{"compound": "LaPdGa", "space_group": "P-6m2", "method": "HSE06", "formation energy from the elements [eV atom⁻¹]": -0.9}
{"compound": "ordered CdPbS0.5Te1.5", "space_group": "P3m1", "method": "r2SCAN", "calculated density [g/cc]": 5.760, "⟨dNN⟩ [angstrom]": 2.836, "lattice parameter a [angstrom]": 4.663, "c-axis lattice parameter [angstrom]": 16.14, "mean distance between the lead site and the 4 closest atoms [angstrom]": 3.031}
{"compound": "YRhC2", "space_group": "Amm2", "system": "+1% uniaxial strain along [010]", "method": "PBEsol", "lowest ω_opt(Γ) (< 0 if imaginary) [cm-1]": 158.9}
{"compound": "Sc6AlN7", "space_group": "Immm", "system": "-0.8% biaxial strain in the (001) plane", "method": "PET-OMAD-S (machine-learned potential)", "remark": "without LO-TO splitting", "highest Γ-point phonon frequency [cm-1]": 701}
{"compound": "Bi4O7", "space_group": "P-1", "system": "+3% biaxial strain in the (100) plane, other dimensions held", "method": "LDA", "computed band gap [eV]": 1.1, "experimental value": "unstrained Bi4O7 (P-1): band gap = 1.82 eV (powder, UV-vis diffuse reflectance)"}
{"compound": "Ti2Sn3S7Se3", "space_group": "P3m1", "system": "+0.75% uniaxial strain along [11-20]", "method": "HSE06+D3(BJ)", "remark": "doubtful", "computed Eg (direct) [eV]": 0.887, "elastic strain energy [meV per atom]": 0.597, "tension-positive uniaxial stress [GPa]": 1.177}
{"compound": "Ta2W3Mn", "space_group": "R-3m", "system": "on the lattice of Ta2V3Mn", "method": "MACE-MPA-0 (machine-learned potential)", "lowest ω_opt(Γ) (< 0 if imaginary) [cm-1]": 93.19}
{"compound": "Mo2TaVC4", "space_group": "R-3m", "system": "on the lattice of Ti2TaVC4", "method": "r2SCAN", "electronic density of states near the Fermi level (within about 0.2 eV) [states/eV per atom]": 0.517}
{"compound": "CuAl", "space_group": "Pmmm", "system": "on the lattice of PtAl", "method": "WC", "remark": "doubtful", "average vF [10⁵ m/s]": 8.739}
{"compound": "AcAg2BS4", "space_group": "I222", "system": "-1.2% uniaxial strain along [100]", "method": "PET-OMat-S (machine-learned potential)", "lowest ω_opt(Γ) (< 0 if imaginary) [cm-1]": 23.58}
{"compound": "ordered ZnSi0.25Ge0.75N2", "space_group": "P1", "method": "PET-MAD-S 1.6 (machine-learned potential)", "polycrystalline transverse sound velocity [km/s]": 4.305, "Debye temperature ΘD from the average sound velocity [K]": 639.0}
{"compound": "tetraarsenic pentasulfide (As4S5)", "space_group": "P2_1", "system": "on the lattice of P4S5", "method": "vdW-DF-C09", "computed Eg (direct) [eV]": 1.621}
{"compound": "Cu2ZnTiS2Se2", "space_group": "Fmm2", "method": "HSE06", "computed band gap [eV]": 1.3}
{"compound": "BaTiAsPS8", "space_group": "P3", "method": "PET-OMAD-S+D3(BJ) (machine-learned potential)", "volume per atom [Å^3/atom]": 20}
{"compound": "Mg2Zn3S5", "space_group": "R3m", "system": "+1.12% shear strain between [1-100] and [11-20]", "method": "PBEsol", "lowest ω_opt(Γ) (< 0 if imaginary) [cm-1]": 44.92}
{"compound": "ordered InTe0.25Se0.5S0.25", "space_group": "Cm", "system": "-1.5% biaxial strain in the (100) plane", "method": "LDA", "elastic strain energy [meV per atom]": 3.292, "⟨σ∥⟩ (tension positive) [GPa]": -1.252}